Simulation summary

Crystal; Case; Functional; Coherence fraction κ_C/κ_L at 300 K (MLIP, BTE) [%]; Four-phonon scattering fraction for heat-carrying phonons at 300 K (BTE, MLIP) [%]; Phonon mean free path at which the normalized cumulative κ_L reaches 0.5 (BTE with an MLFF, T = 300 K) [nm]; 300 K lattice thermal conductivity (LTC) along a from the Peierls–Boltzmann equation using a machine-learned potential [W/mK]; MLIP-BTE κ_l ∥ b at 300 K [W/mK]; Lattice contribution to the c-axis thermal conductivity at 300 K from Boltzmann transport theory with a machine learning potential (MLP) [W/mK]; measured
monoclinic AlNbO4; temperature: 300; Boltzmann equation in PET-OMAD, on a structure that the potential relaxed and DFT didn't; 2.63; 3.6; 51.7; 13.24; 19.72; 12.14; thermal conductivity 2 W/(m K) (polycrystal, 90.6% dense, 298 K, laser flash with DSC heat capacity)